Computed values

* SnO, free-standing 2D crystal: DFT-LDA E$_{vac}$ − E$_{CBM}$ 3.22 eV
* TaZrSi$_{2}$ in Pmc2$_{1}$, No. 26, with the lattice vectors of HfZrSi$_{2}$: DFT (PBE) calculated band gap E$_{g}$ 0.00 eV
* TiO$_{2}$ in P3$_{2}$21, No. 154, ε$_{biax}$ = +2.4% in the (11$\bar{2}$0) plane, all other strains zero: HSE06 hybrid DFT calculated band gap E$_{g}$ 4.84 eV; vs experiment: unstrained TiO2 (phase not stated): band gap = 3.2 eV (bulk)
* Ga$_{3}$P$_{2}$Sb in P3m1, No. 156, with the lattice vectors of Ga$_{3}$As$_{2}$Sb: DFT (PBE) avg. NN distance r$_{NN}$ 2.489 angstrom, average of the 4 shortest interatomic distances from the P site 2.510 angstrom
* A15 Nb$_{3}$Si in Pm$\bar{3}$n, No. 223: r2SCAN meta-GGA longitudinal wave speed c$_{L}$ in a polycrystal 6.186 km/s, transverse sound velocity v$_{t}$ of the polycrystalline aggregate 3.211 km/s, θ$_{D}$ from the mean sound velocity 419.8 K; vs experiment: Debye temperature = 310 K (A15)
* SnSiN$_{2}$O in Cc, No. 9: DFT (PBEsol) formation enthalpy -0.98 eV atom⁻¹
* Sc$_{2}$Ru$_{3}$Fe$_{3}$C$_{2}$ in P$\bar{4}$m2, No. 115: PET-OMat-S (machine-learned potential) VRH shear modulus G 99.14 GPa, isotropic Young's modulus in the Voigt–Reuss–Hill (VRH) scheme 248.2 GPa, c$_{11}$ 342.3 GPa, c$_{12}$ 86.01 GPa, c$_{13}$ 77.01 GPa, c$_{33}$ 334.6 GPa
* TiNiAl$_{2}$ in Fm$\bar{3}$m, No. 225: MACE-MPA-0 (machine-learned potential) (remark: without LO-TO splitting) highest optical phonon frequency at Γ 333 1/cm
* MoCo2NiSi8 in R3m: SevenNet-l3i5 (machine-learned potential) formation enthalpy -0.40 eV atom⁻¹
* MgGeN$_{2}$ in P3m1, No. 156: WC (remark: doubtful: it includes the strain energy of another functional's geometry) formation enthalpy -0.49 eV atom⁻¹
* Mg$_{5}$ZnO$_{6}$ in Cmmm, No. 65: MACE-MPA-0 (machine-learned potential) mean atomic volume 9.7 Å³ per atom
* Gd$_{2}$La$_{2}$Ni$_{3}$O$_{10}$ in I4/mmm, No. 139: PBE+U largest local magnetic moment (spin contribution) 6.850 Bohr magnetons
* IrPtNi$_{6}$Si$_{8}$ in Pm, No. 6: LAK (remark: doubtful: it includes the strain energy of another functional's geometry) formation enthalpy -0.40 eV atom⁻¹
* ReSeTe, sheet: DFT (PBEsol) DOS near E$_{F}$ (about ±0.2 eV) 0.291 states/eV per atom
* Zn3Al2Ge3N8 in Cmm2, +1.5% biaxial strain in the (001) plane: DFT (PBEsol) DOS near E$_{F}$ (about ±0.4 eV) 0.022 states/eV per atom, E$_{strain}$ 3.332 meV per atom, average in-plane stress (tensile positive) 3.288 GPa
* CdHg$_{6}$Se$_{2}$Te$_{5}$ in R3m, No. 160: MACE-MPA-0 (machine-learned potential) mean atomic volume 35.3 Å³ per atom
* MnZn3SeTe3 in Amm2: DFT-LDA magnetic moment 0.62 μB/atom
* BaZrTe$_{3}$ in P6$_{3}$/mmc, No. 194: DFT (PBEsol) (remark: doubtful: it includes the strain energy of another functional's geometry) formation enthalpy -1.16 eV atom⁻¹
* WCrO$_{6}$ in Cmm2, No. 35, +1.8% [010]/[001] shear strain: DFT (PBE) (remark: doubtful) hole effective mass m$_{h}$* harmonically averaged over directions 1.875 mₑ
* CrNbVN$_{3}$ in P$\bar{6}$2m, No. 189: DFT (PBE) mean atomic volume 10.1 Å³ per atom
* BaSnP2O8 in C2/m, +0.8% uniaxial strain along [001]: SevenNet-0+D3(BJ) (machine-learned potential) mean atomic volume 14.4 Å³ per atom; vs experiment: unstrained BaSnP2O8 (C2/m): volume = 14.13 Å³/atom (293 K, diffraction)
* fcc Ti: DFT-LDA K$_{0}$ 126 GPa; vs experiment: Ti (hcp, P63/mmc): bulk modulus = 108 GPa
* ordered PbS$_{0.25}$Se$_{0.5}$Te$_{0.25}$ in Cm, No. 8, biaxially strained by +0.75% in the (100) plane: DFT (PBEsol) a-axis lattice constant 14.28 angstrom, lattice constant b 4.372 angstrom, cell length c 7.561 angstrom, density 8.190 g/cm³, avg. NN distance r$_{NN}$ 3.029 angstrom, min. Se–1NN distance 3.051 angstrom
* HfAu$_{2}$ in I4/mmm, No. 139, external pressure of 2 GPa: DFT (PBEsol) lowest zone-centre optic mode frequency (negative when imaginary) 102.4 1/cm
* ZnSiN$_{2}$ in R3m, No. 160, biaxially strained by +3% in the (10$\bar{1}$0) plane: DFT (PBEsol) mean atomic volume 10.9 Å³ per atom
* CGeSi$_{14}$ in P$\bar{4}$2m, No. 111: HSE06@PBE calculated min. direct gap 0.885 eV
* ordered Ga$_{0.5}$Al$_{0.5}$Sb in P$\bar{4}$m2, No. 115: AM05 mean atomic volume 29.5 Å³ per atom
* Ta5MoC3N3 in P3m1: DFT (PBEsol) mean atomic volume 10.5 Å³ per atom
* Pt$_{2}$Si$_{3}$C$_{3}$Sn$_{2}$ in P3m1, No. 156: rVV10 mean atomic volume 15.5 Å³ per atom
* CoNiSi2As2 in R3m: DFT (PBE) formation enthalpy -0.16 eV atom⁻¹
* orthorhombic LaTaO$_{4}$, ε$_{biax}$ = +1.5% in the (001) plane, all other strains zero: DFT (PBE) calculated min. direct gap 3.441 eV
* B$_{2}$NAs in P$\bar{4}$m2, No. 115, -1% [001] uniaxial strain: HSEsol calculated band gap E$_{g}$ 0.63 eV